Computed values

formula  space group  case  functional  remark  result  experiment
Cd2AsI  P3m1  -  revPBE+D3  -  lowest zone-centre optic mode frequency (negative when imaginary) 30.17 cm-1  -
willemite-II Si3N4  -  -  PBEsol  -  lowest zone-centre optic mode frequency (negative when imaginary) 273.0 cm-1; one-third of the trace of the high-frequency dielectric tensor 4.732  Si3N4 (amorphous): electronic permittivity = 4.2
Nb2TiMoO8  Pmmm, #47  -  PET-OMat-S (machine-learned potential)  doubtful: it relaxed to a cell whose proportions differ from the given one's by over 8%  lowest zone-centre optic mode frequency (negative when imaginary) -171.8 cm-1  -
Cd2HgS2Se  P3m1, #156  +1.6% biaxial strain in the (0001) plane, other dimensions held  PBE+D3(BJ)  -  lowest zone-centre optic mode frequency (negative when imaginary) 21.33 cm-1  -
AlScO3  Pm-3m, #221  -  PET-OMat-S (machine-learned potential)  -  lowest zone-centre optic mode frequency (negative when imaginary) -257.8 cm-1  -
PbGe  P6_3mc, #186  -  rev-vdW-DF2  -  lowest zone-centre optic mode frequency (negative when imaginary) 18.48 cm-1  -
Pb2ZrTiO6  R3m  -  PBEsol  -  lowest zone-centre optic mode frequency (negative when imaginary) -67.25 cm-1; one-third of the trace of the high-frequency dielectric tensor 6.913; n∞ (orientational average) 2.629; birefringence n∥ − n⊥ relative to the optic axis -0.095  PbZr0.5Ti0.5O3 (alloy, P4mm): refractive index = 2.54 (film, ellipsometry at 633 nm); PbZr0.5Ti0.5O3 (perovskite, P4mm): electronic permittivity = 5.64 (film, spectroscopic ellipsometry)
ZnSnO3  R32  at 7.5 GPa  PBEsol  -  lowest zone-centre optic mode frequency (negative when imaginary) 112.8 cm-1; one-third of the trace of the high-frequency dielectric tensor 4.707; n∞ (orientational average) 2.170  -
SnSi4C5  P3m1, #156  -  MACE-MPA-0 (machine-learned potential)  -  lowest zone-centre optic mode frequency (negative when imaginary) 91.79 cm-1  -
rock-salt InN  Fm-3m  +2.4% biaxial strain in the (001) plane, other dimensions held  PBEsol  -  lowest zone-centre optic mode frequency (negative when imaginary) 187.7 cm-1  -
KMoIn2F6  Fm-3m, #225  -  MACE-MPA-0 (machine-learned potential)  -  lowest zone-centre optic mode frequency (negative when imaginary) -83.73 cm-1  -
Cu3Au-type NiPt3  -  -  EAM (force field)  not the ground state  lowest zone-centre optic mode frequency (negative when imaginary) 105.8 cm-1  -
GeBiSbTe4  -  sheet  PBEsol  -  lowest zone-centre optic mode frequency (negative when imaginary) 32.27 cm-1  -
FeNiO2  P4/mmm, #123  -  PBE  -  lowest zone-centre optic mode frequency (negative when imaginary) 55.58 cm-1  -
CdCl2-type CoCl2  R-3m, #166  -  rVV10  -  lowest zone-centre optic mode frequency (negative when imaginary) 151.4 cm-1  -
Ga3PAsSb  Cm  -  PBEsol  -  lowest zone-centre optic mode frequency (negative when imaginary) 60.55 cm-1  -
rock-salt HfC  Fm-3m, #225  +1.5% uniaxial strain along [001]  PBEsol  -  lowest zone-centre optic mode frequency (negative when imaginary) 410.9 cm-1  -
SrTiO2Se  Pmm2  at 2.5 GPa  PET-OMat-S (machine-learned potential)  -  lowest zone-centre optic mode frequency (negative when imaginary) -117.0 cm-1  -
TiNbMoN3  Imm2, #44  -  PET-OMat-S (machine-learned potential)  -  lowest zone-centre optic mode frequency (negative when imaginary) -149.5 cm-1  -
CuAu-ordered Ga2AsSb  -  -  PBE  -  lowest zone-centre optic mode frequency (negative when imaginary) 59.85 cm-1  -
RuFe3Si4  R3  -0.5% biaxial strain in the (0001) plane  PBEsol  -  lowest zone-centre optic mode frequency (negative when imaginary) 191.0 cm-1  -
Ge3Si5  Cmm2, #35  at 2 GPa  CHGNet 0.3.0 (machine-learned potential)  -  lowest zone-centre optic mode frequency (negative when imaginary) 73.63 cm-1  -
HgZn3S2Te2  P3m1, #156  -  Stillinger-Weber (force field)  -  lowest zone-centre optic mode frequency (negative when imaginary) 37.91 cm-1  -
TiN  -  +2% uniaxial strain along [001], other dimensions held  GFN1-xTB (tight binding)  -  lowest zone-centre optic mode frequency (negative when imaginary) 235.4 cm-1  -
TiMo  Cmmm  +0.5% uniaxial strain along [010]  SevenNet-l3i5 (machine-learned potential)  -  lowest zone-centre optic mode frequency (negative when imaginary) 107.1 cm-1  -
Sc3InAl2N6  P3m1, #156  at 6 GPa  PET-OMAD-S (machine-learned potential)  -  lowest zone-centre optic mode frequency (negative when imaginary) 94.08 cm-1  -
SiGe5Sb8  Pm, #6  -  PET-OMat-S (machine-learned potential)  -  lowest zone-centre optic mode frequency (negative when imaginary) -52.15 cm-1  -
collapsed tetragonal LaFe2As2  -  -  AM05  -  lowest zone-centre optic mode frequency (negative when imaginary) 127.4 cm-1  -
Ba3TaTi2O9  P4/mmm, #123  -  MACE-MPA-0 (machine-learned potential)  -  lowest zone-centre optic mode frequency (negative when imaginary) -70.33 cm-1  -
GaLuO3  R3, #146  -  MACE-MPA-0 (machine-learned potential)  -  lowest zone-centre optic mode frequency (negative when imaginary) 97.17 cm-1  -
2H-WSe2  -  -0.75% biaxial strain in the (0001) plane  GFN1-xTB (tight binding)  -  lowest zone-centre optic mode frequency (negative when imaginary) 24.25 cm-1  -
cubic perovskite KSnI3  Pm-3m, #221  at 4 GPa  PBEsol  doubtful: the k-mesh, or the interpolation on it, may be too coarse  lowest zone-centre optic mode frequency (negative when imaginary) -34.71 cm-1  -